Computed values

With r2SCAN meta-GGA, we obtain for CuZn<sub>5</sub> (No. 155) a V/N of 13.4 Å^3/atom.

With r²SCAN+D3(BJ)-ATM, we obtain for In<sub>2</sub>Ga<sub>2</sub>AlP<sub>5</sub> (No. 44) a V/N of 22.1 Å^3/atom.

With MACE-MPA-0 (machine-learned potential), we obtain for Zn<sub>3</sub>TeS<sub>2</sub> (No. 24) (+2% isotropic strain within the (001) plane) a V/N of 21.5 Å^3/atom.

With HISS+SOC, we obtain for Cd3SSeTe (Cm) a V/N of 29.2 Å^3/atom.

Calculations on TiS2 (P42/mnm) (at 2 GPa) with HSE06 hybrid DFT yield a V/N of 19.0 Å^3/atom. When TiS2 (C2/m) at ambient pressure is measured, the volume is 39.12 Å³/atom (diffraction).

With HSE06 hybrid DFT, we obtain for TaAlPt<sub>3</sub> (No. 63) a V/N of 15.6 Å^3/atom.

Calculations on WNi<sub>3</sub>In<sub>2</sub> (No. 123) with AM05 yield a V/N of 14.1 Å^3/atom.

Calculations on CdMgS2 (Pmn21) (+2.4% uniaxial strain along [001]) with r²SCAN-L yield a V/N of 23.9 Å^3/atom.